Relaxed structures from a DFT study of HfS2 (P-3m1) with Br on 1.04% of the S sites (3.1×10²⁰ cm⁻³); bulk layered crystal, periodic array of neutral dopants, at the undoped r2SCAN+rVV10 lattice

They can include metastable forms, forms that only their symmetry keeps from distorting, and reference structures, such as a clean host or a free molecule. Many lattices were held, and may come from another functional.

A doped cell (1 Br, 48 Hf and 95 S atoms), relaxed in r2SCAN+rVV10 on the undoped crystal's lattice:
144
Lattice="7.2609 12.5762 0 -7.2609 12.5762 0 0 0 17.6403" pbc="T T T"
Hf -3.642 6.317 0.013
Hf 3.642 6.317 0.013
Hf -5.426 9.408 0.013
Hf 5.426 9.408 0.013
Hf -1.784 15.715 0.013
Hf 1.784 15.715 0.013
Hf 0 18.864 0.014
S -1.821 5.222 1.41
S 1.821 5.222 1.41
S 0 8.377 1.428
S -5.464 11.532 1.41
S -1.821 11.532 1.428
S 1.821 11.532 1.428
S 5.464 11.532 1.41
S -3.643 14.686 1.41
S 3.643 14.686 1.41
S -1.816 17.816 1.44
S 1.816 17.816 1.44
S 0 20.962 1.44
S -3.623 8.389 1.451
S 3.623 8.389 1.451
S 0 14.663 1.451
Br 0 2.096 1.607
S 0 10.48 4.447
S 0 16.768 4.448
S -1.816 19.913 4.448
S 1.816 19.913 4.448
S 0 4.194 4.466
S -1.813 7.334 4.451
S 1.813 7.334 4.451
S -3.631 10.483 4.451
S 3.631 10.483 4.451
S -5.444 13.623 4.466
S -1.818 13.624 4.451
S 1.818 13.624 4.451
S 5.444 13.623 4.466
S -3.635 16.766 4.454
S 3.635 16.766 4.454
S 0 23.062 4.454
Hf -3.631 6.289 5.884
Hf 0 6.293 5.893
Hf 3.631 6.289 5.884
Hf -5.445 9.431 5.884
Hf -1.815 9.432 5.881
Hf 1.815 9.432 5.881
Hf 5.445 9.431 5.884
Hf -3.627 12.574 5.893
Hf 0 12.576 5.881
Hf 3.627 12.574 5.893
Hf -5.443 15.722 5.903
Hf -1.814 15.721 5.884
Hf 1.814 15.721 5.884
Hf 5.443 15.722 5.903
Hf 0 18.864 5.883
Hf 0 25.149 5.903
S 0 2.096 7.33
S -1.818 5.245 7.324
S 1.818 5.245 7.324
S -3.629 8.385 7.316
S 0 8.389 7.318
S 3.629 8.385 7.316
S -5.443 11.524 7.324
S -1.811 11.526 7.318
S 1.811 11.526 7.318
S 5.443 11.524 7.324
S -3.625 14.672 7.324
S 0 14.671 7.316
S 3.625 14.672 7.324
S -1.814 17.817 7.316
S 1.814 17.817 7.316
S 0 20.959 7.316
S 0 4.193 10.326
S -1.815 7.337 10.326
S 1.815 7.337 10.326
S -3.63 10.48 10.326
S 0 10.48 10.327
S 3.63 10.48 10.326
S -5.445 13.624 10.326
S -1.814 13.624 10.326
S 1.814 13.624 10.326
S 5.445 13.624 10.326
S -3.629 16.769 10.325
S 0 16.768 10.323
S 3.629 16.769 10.325
S -1.816 19.912 10.323
S 1.816 19.912 10.323
S 0 23.055 10.325
Hf 0 -0.001 11.756
Hf -1.816 3.144 11.756
Hf 1.816 3.144 11.756
Hf -3.631 6.289 11.757
Hf 0 6.29 11.758
Hf 3.631 6.289 11.757
Hf -5.445 9.431 11.757
Hf -1.815 9.432 11.76
Hf 1.815 9.432 11.76
Hf 5.445 9.431 11.757
Hf -3.629 12.575 11.758
Hf 0 12.576 11.76
Hf 3.629 12.575 11.758
Hf -1.814 15.72 11.757
Hf 1.814 15.72 11.757
Hf 0 18.864 11.755
S 0 2.096 13.189
S -1.815 5.24 13.192
S 1.815 5.24 13.192
S -3.631 8.384 13.193
S 0 8.384 13.194
S 3.631 8.384 13.193
S -5.445 11.528 13.192
S -1.815 11.528 13.194
S 1.815 11.528 13.194
S 5.445 11.528 13.192
S -3.63 14.672 13.192
S 0 14.673 13.193
S 3.63 14.672 13.192
S -1.814 17.817 13.19
S 1.814 17.817 13.19
S 0 20.959 13.19
S 0 4.166 16.209
S -1.821 7.336 16.201
S 1.821 7.336 16.201
S -3.633 10.475 16.201
S 0 10.48 16.193
S 3.633 10.475 16.201
S -5.468 13.637 16.209
S -1.813 13.629 16.201
S 1.813 13.629 16.201
S 5.468 13.637 16.209
S -3.589 16.792 16.166
S 0 16.772 16.204
S 3.589 16.792 16.166
S -1.812 19.91 16.204
S 1.812 19.91 16.204
S 0 23.008 16.166
Hf -5.335 15.784 17.537
Hf 5.335 15.784 17.537
Hf 0 25.024 17.537
Hf 0 6.294 17.624
Hf -1.807 9.437 17.63
Hf 1.807 9.437 17.63
Hf -3.625 12.573 17.624
Hf 0 12.567 17.63
Hf 3.625 12.573 17.624
